Simulation summary

Calculations on corundum-type Ti2O3 (space group R-3c) (+1% biaxial strain in the (10-10) plane) with DFT-PBEsol yield a calculated electronic band gap of 0.00 eV. In experiments on unstrained Ti2O3 (corundum, R-3c), the band gap is 0.1 eV (approximate, low-temperature insulating phase).
Calculations on Ge2SSe (space group Pmn2_1) with GW (G0W0@PBE) yield a calculated electronic band gap of 1.10 eV. In the lab, Ge2SSe (alloy, Pnma) shows a band gap of 1.38 eV (polarised absorption and photoreflectance).
Calculations on W4Mo3 (space group Fmmm) (+1% isotropic strain within the (001) plane) with LAK yield a calculated electronic band gap of 0.00 eV.
With DFT-r2SCAN, we obtain for W4GeSi7 (space group Pm) a calculated electronic band gap of 0.00 eV.
Calculations on Ta2VC3 (space group I4/mmm) (+1.5% isotropic strain within the (001) plane) with DFT-PBE yield a calculated electronic band gap of 0.00 eV.
Calculations on GaNbS4 (space group P2/m) (-1.5% biaxial strain in the (100) plane, other dimensions held) with PBE+D3(BJ) yield a calculated electronic band gap of 0.00 eV.
Calculations on CaCdPCl (space group Pmm2) with DFT-HSE06 yield a calculated electronic band gap of 0.63 eV.
With HSE06@PBE, we obtain for α-Al2O3 (space group R-3c) (at 10 GPa) a calculated electronic band gap of 8.47 eV. When Al2O3 (α, R-3c) at ambient pressure is measured, the band gap is 8.8 eV (direct).
Calculations on Zn2PbSn (space group Pm) (-2% isotropic strain within the (001) plane) with DFT-PBEsol yield a calculated electronic band gap of 0.00 eV.
With GFN1-xTB (tight binding), we obtain for NbW3S4Se4 (space group P3m1) a calculated electronic band gap of 0.00 eV.
With vdW-DF-C09, we obtain for KLaSiS4 (space group P2_1/m) a calculated electronic band gap of 2.35 eV.
Calculations on WMo3S8 (space group P-6m2) (+1% biaxial strain in the (0001) plane) with DFT-PBE yield a calculated electronic band gap of 0.77 eV.